According to r2SCAN, MnZnSe2 [P-4m2] has a total magnetic moment per atom of 0.00 μB/atom.
At the r2SCAN-L level, Co2LaAs2 [Fmmm, orthorhombic] shows a total magnetic moment per atom of 0.36 μB/atom. In experiments on Co2LaAs2 (I4/mmm), the net moment is 0.176 μB/atom (with 1.98 Co atoms per formula unit, at 10 K, from the magnetisation in a field, on a polycrystal).
At the PBEsol level, SnMnTl2S4 [I-42m, tetragonal] shows a total magnetic moment per atom of 0.00 μB/atom.
According to PBEsol, ZnFeBaF6 [P312, trigonal] has a total magnetic moment per atom of 0.44 μB/atom.
At the PBEsol level, InGd3O [P-4m2, tetragonal] shows a total magnetic moment per atom of 0.00 μB/atom.
According to HSE06, PdMn7 [Fm-3m] has a total magnetic moment per atom of 3.78 μB/atom.
At the r2SCAN+rVV10 level, CrGaS3 [Cmc21] shows a total magnetic moment per atom of 0.60 μB/atom.
At the HSE06 level, Co5Li [P4/mmm] shows a total magnetic moment per atom of 1.61 μB/atom.
At the TPSS level, Mn2CaP2 [P-3m1, trigonal] (uniaxially strained by +1.5% along [0001], zero transverse strain) shows a total magnetic moment per atom of 0.85 μB/atom.
At the PBEsol+SOC level, NaBVO4 [I-4, tetragonal] shows a total magnetic moment per atom of 0.14 μB/atom.
At the PBEsol+SOC level, Co5Mg [P-62m, hexagonal] shows a total magnetic moment per atom of 1.20 μB/atom.
At the r2SCAN+rVV10 level, NiPt [R-3m, rhombohedral] (in the CuNi lattice) shows a total magnetic moment per atom of 0.48 μB/atom. In experiments on unstrained NiPt (disordered, Fm-3m), the saturation moment per atom is 0.25 μB (disordered, vibrating sample magnetometer).